DFT results

We ran G0W0 and the Wannier-Mott model, for the lowest exciton, which may be dark or indirect on rhombohedral CsGeCl3 (R3m) (on the r2SCAN+rVV10 structure) (remark: with the binding by the Wannier–Mott model) and found that its calculated opt. band gap is 3.24 eV.
When AlSb (F4̄3m) is calculated with vdW-DF-cx, the calculated bandgap is 1.22 eV. As measured, AlSb (F-43m) has a band gap of 1.65 eV (indirect).
We ran rVV10 on Lu5In3 (P63/mcm) and found that its E_form is -0.28 eV per atom.
We ran SCAN on antifluorite Na₂Se and found that its E_form is -1.25 eV per atom. When it is measured, the formation enthalpy is -341.4 kJ/mol (298 K).
When pyrite-type ZnS₂ is calculated with DFT-r2SCAN, the E_form is -0.51 eV per atom.
When Sr2CuO2Br2 (I4/mmm) is calculated with HSEsol, the calculated bandgap is 2.60 eV.
We ran SCAN on orthorhombic As₂O₅ and found that its lattice parameter along the a axis is 4.638 angstrom, its unit-cell parameter b is 8.405 angstrom and its lattice parameter c is 8.727 angstrom. In experiments on it, a = 4.626, b = 8.45, c = 8.646 Å (diffraction, on the paper's own axes).
We ran HSEsol on B2 ScAl (Pm3̄m) and found that its volume per atom is 18.7 Å3/atom.
When zircon-type ScPO₄ is calculated with B3LYP, the volume per atom is 10.7 Å3/atom. When ScPO4 (I41/amd) is measured, the volume is 10.43 Å³/atom (diffraction).
When CeCo3B2 (P6/mmm) is calculated with r2SCAN+rVV10, the lattice parameter along the a axis is 5.109 angstrom and the lattice parameter c is 2.889 angstrom. In experiments on CeCo3B2 (P6/mmm), a = 5.057 Å (298 K).
When antifluorite K₂Te is calculated with RPBE, the E_form is -1.04 eV per atom.
When AlB2-type MgB₂ is calculated with B3LYP (remark: the same as without the splitting, since it is a metal in B3LYP), the maximum Gamma-point phonon wavenumber with the LO-TO correction is 736 cm⁻¹.